alpha-molybdenum disilicide by DFT (PBEsol) => volume per atom 13.3 A^3/atom; vs lab value: volume = 13.42 Å³/atom (diffraction)
SnSi3O8 in Cmmm, -1.2% axial strain in the [100] direction by SCAN => volume per atom 8.7 A^3/atom
HfTiC2 in Pmmn by SevenNet-l3i5 (machine-learned potential) => formation enthalpy -0.91 eV per atom
LaYTa2O8 in P2 by PBE0@PBE => theoretical energy band gap 6.58 eV
InGa2Al2P5 in Imm2, under biaxial strain of -2.4% in the (010) plane by GFN1-xTB (tight binding) => volume per atom 21.9 A^3/atom
Lu2GaScO6 in P-6m2 by mBJ => theoretical energy band gap 4.25 eV
TlGaSeTe in P-6m2 by PET-OMat-S+D3(BJ) (machine-learned potential) => formation enthalpy -0.24 eV per atom
HfZrS4 in R-3m by PET-OMat-S (machine-learned potential) => volume per atom 19.3 A^3/atom
Al4P3As in Pm, under biaxial strain of +1.5% in the (100) plane by DFT (PBEsol) => directional harmonic mean hole mass ⟨1/mh*⟩⁻¹ 0.321 m₀, E_strain 4.584 meV/atom, mean biaxial stress (tension positive) 2.347 GPa
SiS2-type beryllium iodide, +1.6% axial strain in the [001] direction by HSE06 hybrid DFT => theoretical lowest direct bandgap 4.940 eV
CdZnS2 in P3m1 by DFT (PBE) => volume per atom 23.3 A^3/atom
Pb2ZrTiO6 in I4/m, +3% biaxial strain in the (001) plane by DFT (PBEsol) (remark: doubtful) => conduction-band effective mass 0.79 m₀